Formula, Symmetry, System, Method, Remark, Result, observed
NbMo3S8, Pmm2, "In substituting for Mo (site 1 of 3), 1 in 6", DFT-LDA, doubtful: it includes the strain energy of another functional's geometry, substitution energy 5.51 eV, -
ordered Sn₀.₅Ge₀.₅BiSbTe₄, P2, -, GGA-PBE, -, density 6.350 g/cm³; mean distance to the nearest neighbour 2.937 Å; lattice constant a 7.506 Å; lattice constant b 9.202 Å; lattice constant c 7.523 Å; β of the conventional cell 109.4 °, -
InAl₂P₃, Imm2, "neutral Va(P) (next to 2 Al and 2 In), 30-atom cell, from the pure elements", MACE-MPA-0+D3(BJ) (machine-learned potential), -, formation energy 2.38 eV, -
cubic Laves phase CaAl₂, -, "neutral Cᵢ, 24-atom cell", rSCAN, -, density of states within about 0.4 eV of the Fermi level 0.394 states/eV per atom, -
CoAu, P4/mmm, "(110) facet, 3.9 Å film", GGA-PBE, -, net magnetic moment 1.01 μB/atom, -
L12 YIn₃, -, "neutral Va(Y), 32-atom cell", GGA-PBEsol, -, mean outward shift of the defect site's first shell of neighbours -0.098 Å; largest shift of a host atom 0.098 Å, -
cubic InN, -, "(110) facet, 7.1 Å film", GGA-PBE, -, ionization energy 5.21 eV, -
PdSeS, Pca2₁, "(100) facet, 5.7 Å film", GGA-PBE, -, work function 4.85 eV, -
In₃PSb₂, Imm2, "(010) facet, 13.4 Å film", HSE03, -, ionization energy 4.82 eV, -
AlPO₄, P2₁, -, GGA-PBEsol, -, theoretical smallest direct gap 5.530 eV, -
AuPdSn2, P-3m1, "(11-20) surface, 8.4 Å film", GGA-PBE, -, work function 4.44 eV, -
gamma-Fe, -, "(001) facet, 14.0 Å film", GGA-PBE, not the ground state, largest spin moment on one atom 2.719 μB, -
LiAg₂Br₃, Cmmm, "(010) facet, 8.4 Å film", GGA-PBE, -, ionization energy 4.93 eV, -
ordered CdS₀.₅Se₀.₅, R3m, "(112̄0) facet, 8.4 Å film", GGA-PBEsol, -, theoretical band gap 1.50 eV, -
antifluorite Li₂S, -, -, WC, -, volume 15.6 Å³/atom, volume = 15.62 Å³/atom (diffraction)
BaNi2As2, C2/m, "(001) surface, 11.7 Å film", MACE-MPA-0 (machine-learned potential), -, surface energy 0.59 J/m2, -
Zn₂PBr, P3m1, "sheet, 1 layer", PET-MAD-S 1.6+D3(BJ) (machine-learned potential), -, formation energy -0.48 eV/atom, -
ordered Sn₀.₅Si₀.₅O₂, Cmmm, "(010) facet, 12.9 Å film", HSE06@PBE, -, electron affinity 5.35 eV, -
ZnSiPAs, R3m, "(112̄0) facet, 7.7 Å film", DFT-LDA, -, surface energy 0.83 J/m2, -
ordered Mg₂Hf₀.₅Ti₀.₅O₄, C2/m, "neutral Ti(Mg) (4-fold site), 28-atom cell", GGA-PBEsol, "doubtful: the moment doesn't fit the electron count, so bands are partly filled on this k-mesh", net spin moment of the cell 0.894 μB; largest spin moment on one atom 0.480 μB, -
Cd₆SSe₅, Cm, "neutral Va(Se) (site 5 of 5), 24-atom cell, from the pure elements", r²SCAN, -, formation energy 2.99 eV, -
TiV₂MoO₁₀, P4mm, -, HSE, -, theoretical widest gap near the Fermi level 2.571 eV; theoretical gap between filled and empty levels 2.571 eV, -
cubic SrF₂, -, "In(Sr), 1 in 8", SCAN, doubtful: it includes the strain energy of another functional's geometry, substitution energy 6.43 eV, -
GaIn₆P₇, R3m, -, AM05, -, theoretical widest gap near the Fermi level 0.524 eV; theoretical gap between filled and empty levels 0.524 eV, -